Calculated properties

compound; space group; case; expt.; functional; remark; result
hexagonal ZrWAlC; P63mc; -; -; MACE-MPA-0 (machine-learned potential); -; "elastic constant C44 97.97 GPa; Poisson's ratio (Hill) 0.269; aggregate compressional wave velocity VP 5.505 km s⁻¹; polycrystalline transverse sound velocity 3.094 km s⁻¹; Debye temperature ΘD from the average sound velocity 416.6 K"
NbTi3N4; Cmmm; -; -; MACE-MPA-0 (machine-learned potential); -; B0 262 GPa
YBi2O4Cl; P4/mmm; -; -; revTPSS; doubtful: it includes the strain energy of another functional's geometry; enthalpy of formation -2.09 eV atom⁻¹
wurtzite BeS; P63mc; -; -; DFT-PBEsol; -; conduction-band effective mass 0.41 m0
InBN2; P-4m2; -; -; PET-OMAD-S (machine-learned potential); -; enthalpy of formation -0.10 eV atom⁻¹
tetragonal NbSiC; P4/nmm; -; -; DFT-r2SCAN; -; DOS near EF (about ±0.2 eV) 0.444 states/eV per atom
face-centered cubic Au; -; +3% biaxial strain parallel to (110); unstrained Au (Fm-3m): electron–phonon coupling constant = 0.13 (femtosecond pump-probe reflectivity); DFT-PBEsol; -; "total EPC strength λ 0.199; electron mean free path at 300 K 30.82 nm"
half-Heusler ScPtSb; F-43m; -; -; DFT-PBEsol; -; "G_VRH 59.10 GPa; Hill Young's modulus EH 153.3 GPa; elastic constant C11 190.3 GPa; elastic constant C12 93.36 GPa; elastic constant C44 67.47 GPa"
cubic TiLi2Al; Fm-3m; -; -; DFT-r2SCAN; -; Debye temperature ΘD from the average sound velocity 598.3 K
TaWGe; P3m1; -; -; DFT-r2SCAN; -; "DOS near EF (about ±0.2 eV) 0.435 states/eV per atom; mean magnitude of the group velocity on the Fermi surface 5.472 10⁵ m/s; G_VRH 66.57 GPa; Hill Young's modulus EH 177.8 GPa; elastic constant C11 252.8 GPa; elastic constant C12 112.4 GPa"
Cu3Au-type PtCu3; -; -; formation enthalpy = -0.112 eV per atom; PET-OMAD-S (machine-learned potential); -; enthalpy of formation -0.13 eV atom⁻¹
full-Heusler ScPd2Sn; -; -; volume = 17.19 Å³/atom (diffraction); DFT (LDA); -; atomic volume 16.6 Å³/atom
hexagonal CrPb2; P6222; -; -; DFT-PBE; -; net spin moment 1.38 Bohr magnetons per atom
trigonal RuCu2Al; P-3m1; fixed AgCu2Al cell; -; DFT-r2SCAN; -; "DOS near EF (about ±0.2 eV) 0.876 states/eV per atom; direction-averaged ωp 5.338 eV; in-plane Drude plasma frequency 5.723 eV; intraband plasma frequency ωp (E ∥ c) 4.470 eV; ρ0λ averaged over transport directions 8.373 10⁻¹⁶ Ω m²; ρ0λ within the basal plane 7.424 10⁻¹⁶ Ω m²"
alpha-Ti; P63/mmc; at 3 GPa; Ti (P63/mmc) at ambient pressure: plasma energy = 2.52 eV (Drude fit by eye to infrared optical constants); DFT-PBEsol; -; "DOS near EF (about ±0.2 eV) 1.036 states/eV per atom; direction-averaged ωp 4.031 eV; in-plane Drude plasma frequency 3.993 eV; intraband plasma frequency ωp (E ∥ c) 4.108 eV; ρ0λ averaged over transport directions 11.12 10⁻¹⁶ Ω m²; ρ0λ within the basal plane 12.16 10⁻¹⁶ Ω m²"
rock-salt CaS; Fm-3m; +2.4% uniaxial strain along [001], other dimensions held; unstrained CaS (Fm-3m): band gap = 4.41 eV; GW (G0W0@PBE); -; computed bandgap energy 4.11 eV